First-principles data

With hybrid DFT (HSE06), we obtain for ordered GaAs0.25P0.75 [I-42m] a cell volume per atom of 21.0 Å^3/atom.

Experimentally, unstrained BaSi2 (P-3m1) has a volume of 25.20 Å³/atom (diffraction). Calculations on trigonal barium silicide (-1.2% uniaxial deformation along [0001]) with hybrid DFT (HSE06) yield a cell volume per atom of 25.2 Å^3/atom.

With PET-OMat-S (machine-learned potential), we obtain for ordered Hf0.25Ti0.75C [Pm-3m] a cell volume per atom of 10.9 Å^3/atom.

When Ca5B3O9F (Cm) at ambient pressure is measured, the volume is 12.59 Å³/atom (diffraction). Calculations on Ca5B3O9F [Cm] (at 4 GPa) with DFT (r2SCAN) yield a cell volume per atom of 12.1 Å^3/atom.

Calculations on ZrTiSnS6 [P3m1] with r2SCAN+D3(BJ) yield a cell volume per atom of 21.6 Å^3/atom.

With MACE-MPA-0 (machine-learned potential), we obtain for CaInO2I [C2/m] a cell volume per atom of 21.4 Å^3/atom.

Calculations on Sc3IrRh2Ga3 [P-62m] with DFT (r2SCAN) yield a cell volume per atom of 16.5 Å^3/atom.

Calculations on Mg2Mn5Se2Te5 [R3m] with DFT (PBEsol) (remark: not the ground state) yield a cell volume per atom of 29.3 Å^3/atom.

With MACE-MPA-0 (machine-learned potential), we obtain for Sr2PdPtAs2 [Pc] a cell volume per atom of 23.9 Å^3/atom.

Experiment gives unstrained SiC (F-43m) a volume of 10.35 Å³/atom (diffraction). Calculations on zinc-blende carborundum (+1% isotropic strain within the (111) plane) with DFT (PBEsol) yield a cell volume per atom of 10.5 Å^3/atom.

With DFT (r2SCAN), we obtain for FeCo3Pt2 [P2/m] a cell volume per atom of 12.7 Å^3/atom.

With rVV10, we obtain for PoTe3Se8 [C2] a cell volume per atom of 29.4 Å^3/atom.